Calculated properties

InTe [P-6m2] / PBE+D3(BJ) / average volume per atom: 35.2 Å³ per atom [experiment: InTe (Fm-3m): volume 29.22 Å³/atom (diffraction)]
MoWSe2Te2 [P-6m2, no. 187] / rev-vdW-DF2 / average volume per atom: 22.9 Å³ per atom
Fe3MnPtNi [P4mm], -2.25% biaxial strain in the (001) plane / DFT-PBEsol (remark: doubtful) / average volume per atom: 11.3 Å³ per atom
TiZrO4 [Cmmm, no. 65] / MACE-MPA-0 (machine-learned potential) / average volume per atom: 12.0 Å³ per atom
TaTiSiGe [Pmmm, no. 47], ε_biax = +0.75% in the (001) plane / PET-OMat-S (machine-learned potential) / average volume per atom: 16.1 Å³ per atom
Ti2CN [R-3m, no. 166] / GFN1-xTB (tight binding) / average volume per atom: 9.5 Å³ per atom
Al2LaYO6 [P-3m1, no. 164] / DFT (r2SCAN) / average volume per atom: 12.6 Å³ per atom
MoCo2As12 [C2/c] / DFT-PBE / average volume per atom: 18.3 Å³ per atom
SnPb2S2Se [Imm2, no. 44], ε_biax = -3% in the (001) plane / MACE-MPA-0 (machine-learned potential) / average volume per atom: 27.0 Å³ per atom
AlCr2B2 MAB phase, ε_biax = +1% in the (100) plane / DFT-PBEsol / average volume per atom: 9.4 Å³ per atom
GaMn3 [P2_1/m, no. 11], ε_biax = +1% in the (010) plane / SevenNet-l3i5 (machine-learned potential) (remark: doubtful) / average volume per atom: 12.2 Å³ per atom
Al5Ti3 [Pmmm, no. 47] / PET-MAD-S 1.6 (machine-learned potential) / average volume per atom: 15.8 Å³ per atom
RuWO5 [Amm2] / vdW-DF / average volume per atom: 13.6 Å³ per atom
Pb3HfNb2O9 [Cmmm] / DFT-PBE / average volume per atom: 13.9 Å³ per atom
Lu2S3 [R-3c, no. 167], +1% strain applied along the [11-20] axis / SevenNet-0 (machine-learned potential) / average volume per atom: 24.0 Å³ per atom
NbZrSr2O6 [P4/mmm, no. 123] / DFT-PBEsol / average volume per atom: 13.5 Å³ per atom
Nb3W4Ta [Cmmm, no. 65] / DFT-PBEsol / average volume per atom: 16.5 Å³ per atom
Zn2Cd3S4Se [R3m, no. 160] / revPBE+D3(BJ) / average volume per atom: 23.2 Å³ per atom
Ru2RhCo [Pmm2], +1% biaxial strain in the (001) plane / DFT-PBEsol / average volume per atom: 12.8 Å³ per atom
Pt [Fm-3m] / DFT-PBEsol / average volume per atom: 15.0 Å³ per atom [experiment: volume 15.08 Å³/atom (diffraction)]
ZnPbSSe [P3m1, no. 156] / DFT-PBE / average volume per atom: 29.1 Å³ per atom
Cu2ZnSnS4 [I-4] / DFT-PBE / average volume per atom: 20.7 Å³ per atom [experiment: volume 20.02 Å³/atom (293 K, diffraction)]
SnSiS2Se2 [C2, no. 5], ε_biax = +3% in the (001) plane / DFT-PBEsol / average volume per atom: 27.4 Å³ per atom
SiGe11 [P3m1, no. 156] / DFT-PBE / average volume per atom: 23.6 Å³ per atom
4H-SiC, P = 9 GPa / DFT-PBEsol / average volume per atom: 10.0 Å³ per atom [experiment: SiC (R3m) at ambient pressure: volume 10.33 Å³/atom (diffraction)]
Hf3Si3N8 [R3] / PET-OMat-S (machine-learned potential) / average volume per atom: 11.8 Å³ per atom
cubic Ag2O [Pn-3m], at 2 GPa / MACE-MPA-0 (machine-learned potential) / average volume per atom: 18.3 Å³ per atom [experiment: Ag2O (Pn-3m) at ambient pressure: volume 17.98 Å³/atom (diffraction)]
TiPbO2S [P4/mmm, no. 123] / vdW-DF-cx / average volume per atom: 15.2 Å³ per atom
SrSnRhO4 [I4mm] / DFT-PBEsol / average volume per atom: 13.1 Å³ per atom
MoWS2Se2 [P-6m2, no. 187], -2% strain applied along the [1-100] axis / PET-OMat-S+D3(BJ) (machine-learned potential) / average volume per atom: 18.4 Å³ per atom
CuRu2 [P4/mmm, no. 123] / PET-OMat-S (machine-learned potential) / average volume per atom: 15.5 Å³ per atom
SnRb2Br3I3 [Fmm2, no. 42] / DFT (LDA) / average volume per atom: 35.1 Å³ per atom